CaBe2Ge2-type LaPt<sub>2</sub>Ge<sub>2</sub>, NSP calculation by r2SCAN → V/N 19 Å3/atom
Th2Zn17-type Sm2Fe15Al2 (space group R-3m) by r2SCAN → V/N 14 Å3/atom
Zr<sub>3</sub>Co<sub>8</sub>Cu (space group R3m, No. 160) by r2SCAN → V/N 13 Å3/atom
K<sub>2</sub>PbF<sub>4</sub> (space group Pbam, No. 55) by r2SCAN → V/N 19 Å3/atom
Ni<sub>3</sub>In<sub>7</sub> (space group Im-3m, No. 229) by r2SCAN → V/N 19 Å3/atom
ScFe<sub>8</sub>In<sub>4</sub> (space group I4/mmm, No. 139) by r2SCAN → V/N 16 Å3/atom
FeRh<sub>6</sub>B<sub>3</sub> (space group Cm, No. 8) by r2SCAN → V/N 11 Å3/atom
Zr<sub>6</sub>Os<sub>7</sub>Ga<sub>16</sub> (space group I4mm, No. 107) by r2SCAN → V/N 16 Å3/atom
Zr3Te2 (space group I4/mmm) by r2SCAN+rVV10 → V/N 26 Å3/atom
Sr<sub>3</sub>Ni<sub>7</sub>N<sub>4</sub> (space group Immm, No. 71) by r2SCAN → V/N 16 Å3/atom
NiAs-type IrSb by r2SCAN → V/N 20 Å3/atom
Mg3HgTe4 (space group P-43m) by r2SCAN+rVV10 → V/N 34 Å3/atom
Bi<sub>4</sub>MnFe<sub>3</sub>O<sub>12</sub> (space group P1, No. 1) by r2SCAN+U → V/N 13 Å3/atom
Ba<sub>5</sub>Cr<sub>5</sub>O<sub>14</sub> (space group P-3m1, No. 164) by r2SCAN+U → V/N 14 Å3/atom
calcite-type AlBO<sub>3</sub> by r2SCAN → V/N 8 Å3/atom; vs experiment: volume 7.91 Å³/atom (diffraction)
ZrSnTe<sub>4</sub> (space group Cmc2<sub>1</sub>, No. 36) by r2SCAN+rVV10 → V/N 32 Å3/atom
PdCrSbO<sub>6</sub> (space group P4<sub>2</sub>nm, No. 102) by r2SCAN+U → V/N 11 Å3/atom
KCu<sub>4</sub>S<sub>3</sub> (space group P4/mmm, No. 123) by r2SCAN → V/N 17 Å3/atom
ZrFe<sub>4</sub>Ge<sub>2</sub> (space group Pnnm, No. 58) by r2SCAN → V/N 14 Å3/atom
Li<sub>2</sub>NiP<sub>2</sub>O<sub>7</sub> (space group P2<sub>1</sub>, No. 4) by r2SCAN+U → V/N 11 Å3/atom
fluorite-type LaH<sub>2</sub> by r2SCAN → V/N 15 Å3/atom; vs experiment: volume 15.17 Å³/atom (diffraction)
beta-Ag<sub>2</sub>Te by r2SCAN → V/N 23 Å3/atom; vs experiment: volume 22.58 Å³/atom (295 K, diffraction)
L21 Fe<sub>2</sub>VSi by r2SCAN → V/N 11 Å3/atom; vs experiment: volume 11.15 Å³/atom (diffraction)
Sc3Ga5TaO14 (space group P321) by r2SCAN → V/N 11 Å3/atom